Calculated properties

formula, space group, case, method, remark, result, measured
InTi2C MAX phase, -, uniaxially strained by +1.5% along [11-20], PET-MAD-S 1.6 (machine-learned potential), -, volume 15.1 Å³ per atom, -
AlInSb2, "P3m1, trigonal", -, PET-OMAD-S (machine-learned potential), -, formation energy -0.08 eV per atom, -
AlGa2InAs4, "Cm, monoclinic", -, GW (G0W0@PBE), -, calculated band gap 1.46 eV, -
cristobalite-type boron phosphate, -, uniaxially strained by -0.5% along [100], r²SCAN, -, mean electron effective mass 0.56 electron masses, -
wurtzite aluminum arsenide, "P63mc, hexagonal", -, revPBE+D3(BJ), -, calculated smallest direct gap 1.930 eV, "AlAs (zincblende, F-43m): smallest direct gap 3.03 eV (300 K, excitonic gap, high impurity content, photoluminescence)"
Hf3NbO8, "P2/m, monoclinic", uniaxially strained by +1% along [010], r²SCAN, -, "energy relative to the unstrained cell 1.310 meV/atom; uniaxial stress, positive in tension 3.491 GPa", -
VNbSe4, P21/c, spins ferromagnetic, GGA-PBEsol, -, volume 19.9 Å³ per atom, -
Zn2HgCdS4, "P3m1, trigonal", +1.2% isotropic strain within the (0001) plane, Stillinger-Weber (force field), -, "energy relative to the unstrained cell 2.900 meV/atom; mean in-plane stress, positive in tension 1.711 GPa", -
β-divanadium hydride, "C2/m, monoclinic", +1% isotropic strain within the (001) plane, PBE+rVV10L, -, density of states within about 0.2 eV of the Fermi level 0.694 states/eV per atom; mean Fermi velocity 3.494 10⁵ m/s, -
ZrHfS4, "P3m1, trigonal", -, HSE06, -, calculated band gap 1.76 eV, -
sulvanite-type copper tantalum telluride, -, -, HSE06, -, calculated band gap 1.76 eV, -
PtCo, "Pm-3m, cubic", -, revTPSS, -, volume 13.2 Å³ per atom, PtCo (P4/mmm): volume 13.34 Å³/atom (diffraction)
C, Fd-3m, "+1% biaxial strain in the (001) plane, other dimensions held", GW (G0W0@PBE), -, calculated band gap 5.27 eV, "unstrained C (diamond, Fd-3m): band gap 5.3 eV (298 K)"
Pd2TaHfSi4, "Pm, monoclinic", +1% isotropic strain within the (100) plane, PET-OMat-S (machine-learned potential), -, volume 16.0 Å³ per atom, -
Al3P2As, "Cc, monoclinic", -, MACE-MPA-0+D3(BJ) (machine-learned potential), -, formation energy -0.53 eV per atom, -
AlCoAg2, "Fm-3m, cubic", -, MACE-MPA-0 (machine-learned potential), -, lowest optical phonon at the zone centre (negative if imaginary) 120.1 cm⁻¹, -
lithium tungstate, "Fd-3m, cubic", -2.4% isotropic strain within the (001) plane, HSE06@PBE, -, calculated band gap 6.43 eV, "unstrained Li2WO4 (R-3): optical gap 4.1 eV (direct-transition Tauc fit, Kubelka-Munk Tauc plot)"
europium-intercalated graphite (EuC6), -, -, GGA-PBEsol, -, density 4.942 g/cm³; mean distance to the nearest neighbour 1.624 Å; lattice constant a 4.315 Å; lattice constant c 9.337 Å; mean distance from the Eu site to its 12 nearest neighbours 2.742 Å, "a = 4.314, c = 9.745 Å (powder)"
nickel monosilicide, "Pmmn, orthorhombic", -, SCAN, doubtful: it includes the strain energy of another functional's geometry, energy relative to the P213 structure -39.20 meV/atom, -
molybdenum monoboride, "I41/amd, tetragonal", uniaxially strained by +1% along [110], GGA-PBEsol, -, "density of states within about 0.2 eV of the Fermi level 0.338 states/eV per atom; energy relative to the unstrained cell 1.761 meV/atom; uniaxial stress, positive in tension 5.548 GPa", -
Ga4P3N, "Cm, monoclinic", -, GGA-PBE, -, volume 18.4 Å³ per atom, -
SiMo4Ge7, "Pm, monoclinic", +1% isotropic strain within the (001) plane, r²SCAN, -, volume 15.8 Å³ per atom, -
LiIn, R-3m, -, r²SCAN, -, density 4.749 g/cm³; mean distance to the nearest neighbour 3.033 Å; lattice constant a 3.195 Å; lattice constant c 14.45 Å; shortest distance from In to another atom 3.033 Å, "LiIn (Fd-3m): density 5.158 g/cm³ (single crystal, 293 K)"
Cd3Zn3SeTe5, Cm, -, PET-OMat-S (machine-learned potential), -, volume 31.8 Å³ per atom, -